{"formula": "Y2ScAlO6", "case": "film with its surfaces parallel to the (11-20) planes, ~8 Å thick, outermost O replaced by Se", "xc": "HSEsol", "calculated Eg [eV]": 3.72}
{"formula": "rhombohedral FeNiSi4", "sg": "R-3m, No. 166", "xc": "DFT (PBEsol)", "remark": "doubtful: it includes the strain energy of another functional's geometry", "E_form [eV per atom]": -0.47}
{"formula": "Ta2NbRu3", "sg": "P4/mmm", "xc": "DFT (PBEsol)", "length of lattice vector a [Å]": 3.040, "length of lattice vector c [Å]": 10.12, "density ρ [g/cm3]": 13.46, "⟨dNN⟩ [Å]": 2.685, "shortest interatomic distance d_min [Å]": 2.636}
{"formula": "monoclinic YScTaNbO8", "sg": "P2, No. 3", "xc": "DFT (r2SCAN)", "calculated Eg [eV]": 4.21}
{"formula": "monoclinic InGaAl3P2As3", "sg": "Cm, No. 8", "xc": "MACE-MPA-0 (machine-learned potential)", "compression modulus [GPa]": 78}
{"formula": "trigonal CaZn2As2(10-11) surface", "sg": "P-3m1, No. 164", "case": "9.7 Å thick film", "xc": "DFT (PBEsol)", "calculated min. direct gap [eV]": 0.749}
{"formula": "cubic palladium diantimonide (PdSb2)", "sg": "Pa-3, No. 205", "xc": "SevenNet-0 (machine-learned potential)", "E_form [eV per atom]": -0.35}
{"formula": "alpha-GeSe", "sg": "Pnma", "case": "sheet, 4 layers", "xc": "DFT (LDA)", "calculated min. direct gap [eV]": 0.889, "measured": "GeSe (Pnma): smallest direct gap 1.52 eV (nanostructure, 4 layers, diffuse reflectance)"}
{"formula": "trigonal Si2SnC", "sg": "P31m, No. 157", "xc": "DFT (PBEsol)", "Voigt–Reuss–Hill shear modulus [GPa]": 69.21, "isotropic Young's modulus in the Voigt–Reuss–Hill (VRH) scheme [GPa]": 171.8, "elastic stiffness constant C11 [GPa]": 211.3, "elastic stiffness constant C12 [GPa]": 65.72, "elastic stiffness constant C13 [GPa]": 52.75, "elastic stiffness constant C33 [GPa]": 231.1}
{"formula": "Si2GeSn", "sg": "P3m1", "case": "neutral Sn vacancy, 36-atom cell, from the pure elements", "xc": "DFT (PBE)", "defect formation energy [eV]": 2.53}
{"formula": "WMoS4", "sg": "P-3m1", "case": "neutral W interstitial, 36-atom cell", "xc": "PBE0", "remark": "doubtful", "total spin moment ms of the cell [μ_B]": 0.222, "highest spin moment of any atom [μ_B]": 0.047}
{"formula": "rhombohedral Zr5CN4", "sg": "R-3m, No. 166", "case": "neutral vacant Zr site (VZr) (site 3 of 3), 30-atom supercell, elemental reference states", "xc": "MACE-MPA-0 (machine-learned potential)", "defect formation energy [eV]": 5.04}
{"formula": "cubic Fe5ZnO8", "sg": "F-43m, No. 216", "case": "neutral Zn antisite on the Fe site (ZnFe) (4-fold site), 28-atom supercell", "xc": "DFT (PBEsol)", "remark": "doubtful", "D(E) averaged from about 0.4 eV below to about 0.4 eV above EF [states/eV per atom]": 1.051, "spin polarization near the Fermi level [%]": -14.20, "total spin moment ms of the cell [μ_B]": 16.72, "highest spin moment of any atom [μ_B]": 3.249}
{"formula": "orthorhombic HfSiTe4(110) surface", "sg": "Cmc21, No. 36", "case": "11.4 Å thick film", "xc": "DFT (PBE)", "calculated min. direct gap [eV]": 0.556}
{"formula": "orthorhombic Mo2AsP(100) surface", "sg": "Pmn21, No. 31", "case": "9.8 Å thick film", "xc": "DFT (PBEsol)", "WF [eV]": 4.43}
{"formula": "tetragonal AgAuSn(100) surface", "sg": "I4mm, No. 107", "case": "5.5 Å thick film", "xc": "DFT (PBEsol)", "calculated Eg [eV]": 0.00}